BaSrMo₂O₈ in Pm, No. 6 by PBEsol (remark: without LO-TO splitting) → highest phonon wavenumber at q = 0 (without LO–TO splitting) 911 cm-1 [lab value: BaSrMo2O8 (alloy, I41/a): highest zone-centre phonon 892 cm⁻¹ (FT-Raman)]
Cs₄Au₂BiSb in Amm2, No. 38 by PBEsol+D3(BJ) → atomic volume 37.6 Å³/atom
MnAgF6 in R-3, on the lattice of ReAgF6 by PBEsol → average nearest-neighbor distance 1.864 Å, mean distance between the manganese site and the 6 closest atoms 1.801 Å
In₂TaNbO₈ in P2, No. 3 by r2SCAN+D3(BJ) → atomic volume 12.0 Å³/atom
Be4CdTe5 in I-4m2, +0.8% uniaxial strain along [001] by HISS (remark: doubtful: the k-points may have missed a band edge, or a crossing of bands) → calculated Eg 2.77 eV
Ag3CoAl4 in P4/mmm by optB86b-vdW+SOC → net spin moment 0.07 μB/atom
Nb₃VMo₄ in P4/mmm, No. 123 by r2SCAN → lowest optical-branch frequency at the BZ center (negative for an imaginary mode) 53.81 cm-1
Nb₃Al₅ in Fmm2, No. 42 by PBEsol → electrical resistivity at 300 K 123.6 μΩ-cm
Ga₂B₃P₅ in Imm2, No. 44 by PET-OMAD-S (machine-learned potential) (remark: without LO-TO splitting) → highest phonon wavenumber at q = 0 (without LO–TO splitting) 728 cm-1
NiZrF₆ in Fm3̄m, No. 225, -0.75% biaxial strain parallel to (001) by r2SCAN → calculated Eg 3.36 eV
InB₄N₅ in I4̄m2, No. 119 by HSE06 (remark: without LO-TO splitting) → highest phonon wavenumber at q = 0 (without LO–TO splitting) 1184 cm-1
anatase TiO2 in I41/amd by PET-MAD-S 1.6 (machine-learned potential) → atomic volume 11.3 Å³/atom [lab value: volume 12.01 Å³/atom (diffraction)]
CsIF₆ in R3̄m, No. 166 by PBEsol → CBM effective mass 2.39 m0
WMoRu in P4/nmm, No. 129, lattice fixed to that of NbMoRu by HSE06 → calculated Eg 0.00 eV
Ca₃Ga₃Ge₂SbO₁₄ in P321, No. 150 by MACE-MPA-0 (machine-learned potential) → G_VRH 30.90 GPa, Young's modulus E in the Hill approximation 83.54 GPa, C11 128.2 GPa, C12 72.01 GPa, C13 64.72 GPa, C33 196.8 GPa
rhombohedral As₂Te₃, ε_[0001] = -3%, uniaxial by HSE06+D3(BJ) → E_strain 4.568 meV atom⁻¹, longitudinal stress in uniaxial tension (+) or compression (−) -1.833 GPa